Simulation summary

Q: What does MEAM (force field) give for TiN (titanium mononitride) (+2% isotropic strain within the (001) plane)?
A: The volume is 10 Å³/atom.
In experiments on unstrained TiN (Fm-3m), the volume is 9.51 Å³/atom (diffraction).